Q: What does r2SCAN meta-GGA give for the (001) surface plane of MnGe (manganese monogermanide) (P2$_1$3) (slab thickness = 7.1 Å)?
A: The theoretical band gap E$_g$ is 0.00 eV.
Experiment gives bulk MnGe (P213) a band gap of 0 eV (a metal, no gap).

Q: What does DFT (PBEsol) give for a (0001)-oriented intermetallic ZnGaAl surface (R$\bar{3}$m) (slab thickness = 6.9 Å)?
A: The theoretical band gap E$_g$ is 0.00 eV.

Q: What does DFT (PBEsol) give for a thin film exposing the (001) face of ytterbium silicide (YbSi) (around 8 angstroms thick, outermost silicon swapped out for arsenic) (remark: 4f levels left out)?
A: The theoretical band gap E$_g$ is 0.00 eV.

Q: What does DFT (PBEsol) give for a (101)-oriented intermetallic W$_4$Mo$_3$ surface (I4/mmm) (slab thickness = 9.3 Å)?
A: The theoretical band gap E$_g$ is 0.00 eV.

Task: estimate the rev-vdW-DF2 result for a two-dimensional crystal of tin platinum selenide (Sn$_3$PtSe$_8$) (C2/m) (2-layer-thick film).
Answer: theoretical band gap E$_g$ 0.70 eV

Q: What does DFT-LDA give for a thin film exposing the (311) face of Sr (strontium) (around 8 angstroms thick, outermost strontium swapped out for cesium)?
A: The theoretical band gap E$_g$ is 0.00 eV.

Task: estimate the r2SCAN meta-GGA result for the (110) surface of ZnCdO2 (P4/mmm) (9.2 Å film).
Answer: theoretical band gap E$_g$ 0.30 eV

Task: estimate the PBE+D3(BJ) result for Hg2SSe (P3m1).
Answer: theoretical band gap E$_g$ 0.00 eV

Q: What does r2SCAN meta-GGA give for the (010) surface of Cd4S2SeTe (Cm) (4.3 Å film)?
A: The theoretical band gap E$_g$ is 2.67 eV.

Task: estimate the DFT (PBE) result for a (110)-oriented rock-salt zinc oxide surface (slab thickness = 7.7 Å).
Answer: theoretical band gap E$_g$ 0.00 eV
As measured, bulk ZnO (P63mc) has a band gap of 3.2 eV (300 K).

Q: What does DFT-LDA give for TiFe3N (Pm-3m)?
A: The theoretical band gap E$_g$ is 0.00 eV.

Q: What does PBE+D3(BJ) give for a two-dimensional crystal of TiSTe (P3m1) (layer count 1)?
A: The theoretical band gap E$_g$ is 0.00 eV.

Q: What does optB88-vdW give for TiSnS$_2$Se$_2$ (P2/m)?
A: The theoretical band gap E$_g$ is 0.00 eV.

Q: What does HSE03 give for a two-dimensional crystal of FeOCl-type hafnium nitride chloride (2-layer-thick film)?
A: The theoretical band gap E$_g$ is 3.05 eV.
As measured, bulk HfNCl (β, R-3m) has a band gap of 3.5 eV (indirect, approximate).

Task: estimate the DFT-LDA result for a (110) film of PtAl (about 13 Å thick, with Ga for the outermost Al).
Answer: theoretical band gap E$_g$ 0.00 eV

Q: What does HSE06 hybrid DFT give for Ga3AsP2O12 (C2)?
A: The theoretical band gap E$_g$ is 5.93 eV.

Task: estimate the SCAN result for ReMoSbS2 (Pm).
Answer: theoretical band gap E$_g$ 0.00 eV

Task: estimate the DFT (PBE) result for the (11$\bar{2}$0) surface plane of rubidium lithium iron fluoride (Rb$_2$LiFeF$_6$) (P$\bar{3}$m1) (slab thickness = 9.1 Å) (remark: doubtful).
Answer: theoretical band gap E$_g$ 0.89 eV

Q: What does LAK give for intermetallic PdPtSn$_8$ (C222)?
A: The theoretical band gap E$_g$ is 0.00 eV.

Q: What does rev-vdW-DF2 give for PbSnNF (Pmm2)?
A: The theoretical band gap E$_g$ is 0.00 eV.

Q: What does DFT (PBE) give for ZrTaSi4 (F222)?
A: The theoretical band gap E$_g$ is 0.00 eV.

Q: What does DFT (PBEsol) give for MgSiO$_3$ (magnesium metasilicate) (C2/m)?
A: The theoretical band gap E$_g$ is 4.48 eV.
As measured, MgSiO3 (enstatite, Pbca) has a band gap of 8.8 eV (300 K, normal-incidence specular reflectance).

Q: What does HSE06@PBE give for NaBiS$_2$ (sodium bismuth sulfide) (I4$_1$/amd) (remark: doubtful: the k-points may have missed a band edge, or a crossing of bands)?
A: The theoretical band gap E$_g$ is 1.09 eV.
In experiments on NaBiS2 (alloy, Fm-3m), the band gap is 1.4 eV (nanostructure, optical absorption).

Q: What does optB88-vdW give for the (110) surface plane of SiO$_2$ (silica) (I$\bar{4}$) (slab thickness = 18.8 Å)?
A: The theoretical band gap E$_g$ is 3.89 eV.
When bulk SiO2 (quartz, P3121) is measured, the band gap is 9.0 eV (approximate).